{"compound": "H3 Ni1 Zn1", "space_group": "#221", "method": "r²SCAN", "volumetric mass density [g cm⁻³]": 5.978, "⟨d_NN⟩ [Å]": 1.776, "a [Å]": 3.281, "average nearest-neighbor distance at the 12-coordinate Zn site [Å]": 2.320}
{"compound": "Nb6Mo2WPt3", "space_group": "Immm", "method": "rev-vdW-DF2", "remark": "doubtful: the cells may differ in a second way, such as a distortion that only some of them made, so their differences needn't come from the stated change", "N(E) within ~0.4 eV of E_F [states/eV per atom]": 1.028}
{"compound": "Hf1 O3 Pb1", "space_group": "#160", "method": "LDA", "cell volume per atom [Å3/atom]": 14, "experiment": "Hf1 O3 Pb1 (Pbam): volume 13.97 Å³/atom (diffraction)"}
{"compound": "In4 Sc4 Ti3 Zr1", "space_group": "#12", "method": "PBEsol+DMFT", "maximum long-time d-shell magnetic moment in the paramagnetic phase [μ_B]": 1.296, "largest instantaneous d-shell magnetic moment [μ_B]": 1.972}
{"compound": "VIr2Zn", "space_group": "P4/mmm", "system": "+2% biaxial strain in the (001) plane", "method": "r²SCAN", "relative change in the (001) interplanar spacing [%]": -2.641}
{"compound": "Ge4 Pb1 S2 Sn1 Te4", "space_group": "#8", "method": "r²SCAN", "cell volume per atom [Å3/atom]": 28}
{"compound": "In1 Ni1 Ru1 Sc1", "space_group": "#216", "method": "r²SCAN", "intrinsic resistivity at 300 K [micro-ohm cm]": 15}
{"compound": "As1 Rb1 Zn1", "space_group": "#187", "method": "r²SCAN", "ΔH_f [eV per atom]": -0.6}
{"compound": "CdAl2Se3Te", "space_group": "P1", "method": "PBEsol", "arithmetic mean of the Voigt and Reuss shear moduli [GPa]": 18.97, "E_VRH [GPa]": 48.15, "maximum zone-centre vibrational frequency of the computational cell [cm-1]": 361.0, "Poisson's ratio ν_H in the Hill approximation": 0.269, "longitudinal sound velocity v_l (polycrystalline) [km/s]": 3.581, "S-wave velocity of the polycrystalline material [km/s]": 2.013}
{"compound": "As1 Ga1 In1 P1", "space_group": "#156", "system": "(10-10) in-plane biaxial strain of -1.6%", "method": "PET-OMAD-S (machine-learned potential)", "cell volume per atom [Å3/atom]": 24}
{"compound": "Ag1 Cu1 Fr2 S4 Ti1", "space_group": "#21", "system": "-1% [010] uniaxial strain", "method": "r²SCAN", "cell volume per atom [Å3/atom]": 27}
{"compound": "ordered Sn0.2Si0.8C", "space_group": "#119", "method": "MS2", "remark": "doubtful: it includes the strain energy of another functional's geometry", "ΔH_f [eV per atom]": 0.0}
{"compound": "Ag5 Al3", "space_group": "#65", "method": "PBEsol", "a [Å]": 6.721, "lattice constant b [Å]": 12.45, "c-axis lattice parameter [Å]": 3.058, "volumetric mass density [g cm⁻³]": 8.049, "⟨d_NN⟩ [Å]": 2.712}
{"compound": "C1 Cu3", "space_group": "#167", "system": "at the lattice parameters of Ni3C", "method": "MS-B86bl", "N(E) within ~0.4 eV of E_F [states/eV per atom]": 0.486}
{"compound": "Al2 Ga4 In1 Sb7", "space_group": "#160", "method": "PBEsol", "remark": "without LO-TO splitting", "highest Γ-point phonon frequency [cm-1]": 319}
{"compound": "LiScNiSi", "space_group": "F-43m", "method": "PBEsol", "a [Å]": 5.910, "volumetric mass density [g cm⁻³]": 4.462, "⟨d_NN⟩ [Å]": 2.559}